Task: estimate the HSE06 result for CdSe (space group P3221) (lattice parameters set to HgSe values).
Answer: calculated minimum direct band gap 0.991 eV
Measurements on unstrained CdSe (P63mc) find a band gap of 1.7 eV (bulk).

Task: estimate the rigid-ion Morse (force field) result for BaCu2O2 (space group I41/amd) ((100) biaxial strain, ε = -1.5%).
Answer: mean atomic volume 15.7 Å³ per atom
Measurements on unstrained BaCu2O2 (I41/amd) find a volume of 16.48 Å³/atom (diffraction).

Q: What does PBE give for Zintl phase NaTl (under biaxial strain of +3% in the (110) plane, other dimensions fixed)?
A: The average nearest-neighbor distance ⟨d_NN⟩ is 3.357 angstrom, the minimum first-shell distance around Tl is 3.351 angstrom and the longest Tl–X distance (X = first-shell neighbor) is 3.439 angstrom.

Task: estimate the PBEsol result for BaPb2Zr3O9 (space group Amm2).
Answer: longest Pb–X distance (X = first-shell neighbor) 2.354 angstrom

Task: estimate the r²SCAN result for CdVO3 (space group Cmmm).
Answer: magnetization M 0.20 μ_B/atom
When CdVO3 (Pnma) is measured, the net moment is 0.2 μB/atom (roughly, at 2 K, by SQUID magnetometry, on a polycrystal).

Q: What does rSCAN give for B2NP (space group P-6m2) (under 6 GPa)?
A: The electron effective mass m* is 0.11 m_0.

Q: What does rSCAN give for YScAlInN4 (space group Cm) ([001] axis strained uniaxially by -2.4%)?
A: The hole effective mass m_h* harmonically averaged over directions is 0.671 m_0.

Q: What does MACE-MPA-0 (machine-learned potential) give for InAlN2 (space group Cm)?
A: The mean atomic volume is 13.1 Å³ per atom.

Task: estimate the LDA result for TaGeC2 (space group P3m1) (P3m1 configuration, 38% heteroatomic pairs).
Answer: mass density 9.060 g/cm^3, average nearest-neighbor distance ⟨d_NN⟩ 2.005 angstrom, unit cell dimension a 3.250 angstrom and c 22.25 angstrom

Q: What does SevenNet-l3i5 (machine-learned potential) give for In6ClBr5 (space group C2/m)?
A: The mean atomic volume is 32.5 Å³ per atom.

Q: What does r²SCAN give for HfZr4S10 (space group R-3m)?
A: The mean atomic volume is 19.6 Å³ per atom.

Q: What does PBE give for La2Y3LuO9 (space group Cm) ((100) biaxial strain, ε = -1%) (remark: doubtful)?
A: The hole effective mass m_h* harmonically averaged over directions is 5.497 m_0.

Q: What does r2SCAN+rVV10 give for KFeHf2O6 (space group Amm2)?
A: The max. atomic spin moment m_s is 4.025 μ_B.

Task: estimate the SevenNet-l3i5 (machine-learned potential) result for CdZrCSe (space group P3m1) ([0001] axis strained uniaxially by -2%).
Answer: mean atomic volume 23.6 Å³ per atom

Q: What does PET-MAD-S 1.6 (machine-learned potential) give for InAl3B2N6 (space group P3m1) (remark: without LO-TO splitting)?
A: The highest phonon wavenumber at q = 0 (without LO–TO splitting) is 1188 cm-1.

Task: estimate the MACE-MPA-0 (machine-learned potential) result for TaMo2 (space group Fmmm) ((001) biaxial strain, ε = +1.5%).
Answer: strain energy 9.259 meV/atom and mean in-plane stress σ_∥ (positive = tensile) 5.765 GPa

Q: What does PET-OMAD-S (machine-learned potential) give for WSe3 (space group P21/c)?
A: The G_Hill is 25.04 GPa, the Young's modulus (Voigt–Reuss–Hill average) is 65.59 GPa, the Poisson's ratio ν_H in the Hill approximation is 0.309, the longitudinal acoustic velocity (polycrystalline average) is 3.388 km s⁻¹, the polycrystalline shear wave velocity is 1.779 km s⁻¹ and the θ_D^el is 211.2 K.

Q: What does PBE give for AgLiO (space group P63/mmc) (remark: without LO-TO splitting)?
A: The highest phonon wavenumber at q = 0 (without LO–TO splitting) is 588 cm-1.

Task: estimate the PBE result for MoTi3Si2Ge2 (space group Pmm2).
Answer: density of states N(E) averaged over approximately E_F ± 0.2 eV 0.531 states/eV per atom

Task: estimate the PET-OMat-S (machine-learned potential) result for YAlSc8Ga2N12 (space group C2/m) (remark: without LO-TO splitting).
Answer: highest phonon wavenumber at q = 0 (without LO–TO splitting) 642 cm-1

Task: estimate the rSCAN result for orthorhombic PbCl2 ((010) biaxial strain, ε = +3.6%) (remark: doubtful: the k-points may have missed a band edge, or a crossing of bands).
Answer: electron effective mass m* 0.90 m_0

Q: What does PBEsol give for MnCoNi6 (space group P4/mmm) (-1% uniaxial strain along [110])?
A: The mean atomic volume is 10.6 Å³ per atom.

Q: What does r²SCAN give for SbFeO2F2 (space group C2/c)?
A: The mean atomic volume is 13.1 Å³ per atom.
Experimentally, SbFeO2F2 (C2/c) has a volume of 13.15 Å³/atom (293 K, diffraction).

Q: What does r²SCAN give for a 2D sheet of ZrSiTe (remark: doubtful: differences from other cells or methods may come from unequal k-meshes, smearings or other settings; without LO-TO splitting)?
A: The highest phonon wavenumber at q = 0 (without LO–TO splitting) is 337 cm-1.